First-principles data

TaWMo2S8 (Pmm2), +3.6% uniaxial strain along [100], other dimensions held by DFT-PBE => density of states within about 0.4 eV of the Fermi level 0.213 states/eV per atom
orthorhombic PbGeS2 (Pmc2_1), -1.5% uniaxial strain parallel to [100] by r²SCAN+rVV10 => computed smallest direct gap 1.493 eV
PdFe (R-3m) by DFT-PBEsol => density of states within about 0.2 eV of the Fermi level 0.918 states/eV per atom, mean Fermi velocity 3.686 10⁵ m/s, spin polarisation near the Fermi level -68.47 %, largest spin moment on one atom 2.886 μB; vs observed: PdFe (CuAu type, P4/mmm): ordered moment 2.9 μB (for Fe, ordered state)
tetragonal potassium manganese fluoride (P4/mmm) by DFT (r2SCAN) => magnetic moment 0.00 μB per atom
rhombohedral ordered Ge0.125Si0.875 (R3m) by DFT-PBEsol => lattice constant a 3.863 Å, lattice constant c 37.81 Å, density 2.745 g/cm³, mean distance to the nearest neighbour 2.356 Å, shortest distance from Si to its first shell of neighbours 2.348 Å, longest distance from Si to its first shell of neighbours 2.400 Å
CdIn (P-6m2) by PET-OMAD-S (machine-learned potential) => volume 23.6 Å³ per atom
Nb5ZrN6 (P-3m1), on the lattice of Hf5ZrN6 by LAK => computed band gap 0.00 eV
monoclinic ordered Ge0.5Si0.5O2 (C2) by DFT-PBEsol => computed smallest direct gap 4.383 eV
monoclinic Si8C5Ge3 (Pm), under an applied pressure of 10 GPa by DFT-PBEsol => density of states within about 0.4 eV of the Fermi level 0.184 states/eV per atom
cubic ordered V3Ge0.5Si0.5 (Pm-3), under uniaxial strain of +2.4% in the [001] direction, other dimensions fixed by DFT-PBE => density of states within about 0.2 eV of the Fermi level 1.406 states/eV per atom, uniaxial stress, positive in tension 6.218 GPa
KH2PO3S (Cm), +3% biaxial strain in the (100) plane, other dimensions held by DFT-PBEsol (remark: doubtful) => hole mass (harmonic mean over directions) 8.504 m_e
ordered Hf0.5Zr0.5O2, nanosheet, uniaxial ΔL/L0 = +2% along the in-plane direction orthogonal to a shortest lattice vector by PW91 => electron affinity 3.69 eV
tetragonal PbHgSTe (P4/mmm) by PET-OMAD-S (machine-learned potential) => volume 26.9 Å³ per atom
cubic AgCu2Pb (F-43m) by PET-MAD-S 1.6 (machine-learned potential) => volume 16.9 Å³ per atom
tetragonal zirconium disulfide (P4_2/nmc) by HSE06@PBE => computed band gap 1.88 eV; vs observed: ZrS2 (1T octahedral layered, P-3m1): band gap 1.68 eV
monoclinic HgZn5S4Se2 (Cm), +1.5% isotropic strain within the (001) plane by DFT (r2SCAN) => volume 22.0 Å³ per atom
tetragonal silica (I4_1/amd) by PBE0@PBE => computed band gap 8.95 eV; vs observed: SiO2 (phase not stated): band gap 9.0 eV (indirect)
hexagonal Ni3MnGeO7 (P6_3) by PBE+U => largest spin moment on one atom 3.090 μB
rhombohedral ordered Sn0.25Si0.25Ge0.5 (R3m) by SevenNet-0 (machine-learned potential) => volume 25.5 Å³ per atom
NiSi (P4/mmm) by vdW-DF-cx => volume 11.3 Å³ per atom; vs observed: NiSi (Pnma): volume 12.09 Å³/atom (diffraction)
tetragonal Mg2CuO2Cl2 (I4/mmm) by DFT (LDA) (remark: doubtful: it relaxed to a cell whose proportions differ from the given one's by over 8%) => volume 13.6 Å³ per atom
orthorhombic ordered Sc0.8In0.2N (Immm), -1.5% isotropic strain within the (001) plane by MACE-MPA-0+D3(BJ) (machine-learned potential) => volume 11.2 Å³ per atom
monoclinic Mg6SeTe5 (Cm) by PBE+D3 => electron effective mass 0.18 electron masses
MgZnSeTe (R3m) by DFT-PBEsol => bulk modulus 49 GPa